Computed values

VO2 (Fmm2) | HSE06+D3(BJ) | magnetic moment 0.33 μB per atom
AgAlSe2 (Amm2) | SOGGA | density of states within about 0.4 eV of the Fermi level 0.174 states/eV per atom
InAl3As4 (I4/mmm) | PBEsol | lattice constant a 5.362 Å | lattice constant c 10.78 Å | density 5.310 g/cm³ | mean distance to the nearest neighbour 2.637 Å
Ba2ZnB2O6 (R-3m) | PBEsol | computed band gap 3.69 eV
Na2BeGeAs2 (P3m1) | PET-OMAD-S (machine-learned potential) | elastic constant C44 1.61 GPa | Poisson's ratio (Hill average) 0.350
HfTa4W5 (P4/mmm) | WC | density of states within about 0.2 eV of the Fermi level 0.895 states/eV per atom
Ta2NiAs (P21/m) | optB86b-vdW | density of states within about 0.2 eV of the Fermi level 0.521 states/eV per atom
Nb6InGa (Pm-3) | r2SCAN (remark: doubtful: the cell's symmetry or starting geometry may have kept it from a lower structure) | shortest distance from Nb to its first shell of neighbours 2.543 Å | longest distance from Nb to its first shell of neighbours 3.205 Å
WPbO4 (P213) | r2SCAN | computed smallest direct gap 4.873 eV; vs observed: WPbO4 (I41/a): optical gap 3.8 eV (Urbach fit of room-temperature absorption edge)
Hg4ZnSeTe4 (I-4m2), (001) plane strained biaxially by -2% | HSE06 | computed band gap 0.17 eV
RhFeNi2O6 (R3), ordering with R3 symmetry, 100% of pairs unlike | SevenNet-0 (machine-learned potential) | volume 10.4 Å³ per atom
SnGe2C4Si (I-4) | r2SCAN | volume 12.4 Å³ per atom
Sr3Cu2O5 (Immm) | PBEsol | formation energy -2.03 eV per atom
Sr2TaO4 (I4/mmm) | LDA | formation energy -3.36 eV per atom
K2Al3 (I4/mmm), with the lattice vectors of K2In3 | HSE06 | computed band gap 0.49 eV
ZrSeTe (I212121) | TPSS | median energy of the optical transitions 3.577 eV
BiSbSe3 (C2/m) | r2SCAN+D3(BJ) | volume 28.3 Å³ per atom
PtCu6 (R-3), with the lattice vectors of NiCu6 | r2SCAN | density of states within about 0.2 eV of the Fermi level 0.280 states/eV per atom | shear modulus (Hill average) 69.52 GPa | Young's modulus (Hill average) 190.9 GPa | elastic constant C11 375.9 GPa | elastic constant C12 201.7 GPa | elastic constant C13 174.6 GPa
BeAg2PbTe4 (Ama2) | PET-MAD-S 1.6 (machine-learned potential) | formation energy -0.18 eV per atom
Pb2MnZnO2SeS (P3m1) | r2SCAN | hole mass (harmonic mean over directions) 0.488 m_e | largest spin moment on one atom 4.386 μB
Cr2Ir (Cmcm), (001) plane strained biaxially by +3% | r2SCAN (remark: doubtful: the average over energy may be far from the value at the Fermi level itself, and can even change the other way) | density of states within about 0.2 eV of the Fermi level 1.082 states/eV per atom
Ta4MoSe10 (Cm) | rVV10 | volume 22.5 Å³ per atom
Y2Sc2BiS3 (Cmmm) | PBEsol | elastic Debye temperature 334.3 K
O (P41212), at 2 GPa | rVV10+SOC | magnetic moment 1.00 μB per atom